2H beta-GaSe, at 0.5 GPa / PBE+D3(BJ) (remark: without LO-TO splitting) / ω$_{max}$(Γ) 306 cm^-1 [observed: GaSe (hexagonal layered (beta), P63/mmc) at ambient pressure: highest zone-centre phonon 306.4 cm⁻¹ (single crystal, Raman scattering)]
InSb (space group #123) / GGA-PBEsol (remark: without LO-TO splitting) / ω$_{max}$(Γ) 122 cm^-1 [observed: InSb (F-43m): highest zone-centre phonon 184.8 cm⁻¹]
Si$_{2}$CGe (space group #122) / GGA-PBEsol (remark: without LO-TO splitting) / ω$_{max}$(Γ) 702 cm^-1
VNi$_{2}$Sb (space group #225) / GGA-PBE (remark: without LO-TO splitting) / ω$_{max}$(Γ) 186 cm^-1
BiSbSe$_{3}$, two-dimensional (2D) nanosheet, +4.8% biaxial strain in its plane / PET-MAD-S 1.6+D3(BJ) (machine-learned potential) (remark: without LO-TO splitting) / ω$_{max}$(Γ) 186 cm^-1
NbSe$_{2}$, two-dimensional (2D) nanosheet, +0.5% biaxial strain in its plane / GGA-PBEsol (remark: without LO-TO splitting) / ω$_{max}$(Γ) 292 cm^-1
Nb$_{2}$ZrHfBa$_{4}$O$_{12}$ (space group #123) / SevenNet-0 (machine-learned potential) (remark: without LO-TO splitting) / ω$_{max}$(Γ) 734 cm^-1
PtIrW$_{6}$ (space group #123) / MACE-MPA-0 (machine-learned potential) (remark: without LO-TO splitting) / ω$_{max}$(Γ) 116 cm^-1
KO$_{4}$Cl (space group #216) / GGA-PBE (remark: without LO-TO splitting) / ω$_{max}$(Γ) 1016 cm^-1
InBPSb (space group R3m) / r²SCAN (remark: without LO-TO splitting) / ω$_{max}$(Γ) 678 cm^-1
2H-SiC (space group P63mc), +1.2% uniaxial strain along [1-100] / GGA-PBEsol (remark: without LO-TO splitting) / ω$_{max}$(Γ) 822 cm^-1 [observed: unstrained SiC (3-layer polytype, F-43m): highest zone-centre phonon 795 cm⁻¹ (Raman)]
ScYSi$_{2}$O$_{7}$ (space group #5), +1.2% biaxial strain in the (001) plane / GGA-PBEsol (remark: without LO-TO splitting) / ω$_{max}$(Γ) 1026 cm^-1